CrB2 [R-3m, No. 166] by r2SCAN meta-GGA → calculated bandgap 0.0 eV; vs experiment: CrB2 (P6/mmm): band gap 0 eV (a metal, no gap)
Ba2Ca2SbBiS [I4mm] by HSE06 hybrid DFT → ΔEf -1.5 eV/atom
ordered Sn0.5Ge0.5Si2N4 [I-4, No. 82] by r2SCAN meta-GGA → polycrystalline transverse sound velocity 5.175 km/s, Debye temperature (elastic) 779.6 K
Sc3PtCu2Al3 [P-62m] by r2SCAN meta-GGA → mass density 5.832 g/cm3, average nearest-neighbor distance 2.649 Å, lattice parameter a 7.025 Å, lattice constant c 3.584 Å, average distance from the Pt site to its 9 nearest neighbors 2.662 Å
Ti3In5 [Pmmm, No. 47] by r2SCAN meta-GGA → electronic DOS in a window of about ±0.2 eV centered on the Fermi energy 0.526 states/eV per atom
cubic KCdF3 by PET-MAD-S 1.6+D3(BJ) (machine-learned potential) → ΔEf -2.7 eV/atom
Ga3AlN3P [R3m, No. 160], ε_biax = -1.5% in the (0001) plane by HSE06 hybrid DFT → calculated smallest valence-to-conduction band gap at the same k-point 0.848 eV, strain energy per atom 7.061 meV/atom, avg. in-plane stress (+ = tension) -5.715 GPa
PdPtNi6 [P-6m2, No. 187], spin-polarized, FM by BLYP (remark: doubtful: it includes the strain energy of another functional's geometry) → ΔEf 0.1 eV/atom
Na2H16SO12 [P-1, No. 2], ε_biax = +1.5% in the (001) plane by rVV10 → volume 9 Å³ per atom; vs experiment: unstrained Na2H16SO12 (P-1): volume 8.45 Å³/atom (293 K, diffraction)
ordered VZrS2.5Se1.5 [Pm, No. 6] by HSE06+D3(BJ) → total magnetic moment per atom 0.2 Bohr magnetons per atom
V2Cr3 [I4/mmm], -2% biaxial strain in the (001) plane by r2SCAN meta-GGA → out-of-plane strain ε⊥ for the (001) orientation 1.415 %
Ta3Pt5 [Cmmm] by PET-OMat-S (machine-learned potential) → ΔEf -0.6 eV/atom
Ti5FeZn4 [P4/mmm, No. 123] by r2SCAN meta-GGA (remark: doubtful) → volume 15 Å³ per atom
Zr2VFe3 [R-3m], spins parallel by r2SCAN meta-GGA → electronic DOS in a window of about ±0.2 eV centered on the Fermi energy 0.781 states/eV per atom, near-EF spin polarization 8.54 %, largest local spin magnetic moment μ_spin 1.967 Bohr magnetons
Rh2NiCuAl4 [Amm2], at 20 GPa by r2SCAN meta-GGA → longest Cu–X distance (X = first-shell neighbor) 3.094 Å, relative volume variation -8.602 %
Ag3Zn2F7 [I4/mmm, No. 139], at 8 GPa by r2SCAN meta-GGA → volume 12 Å³ per atom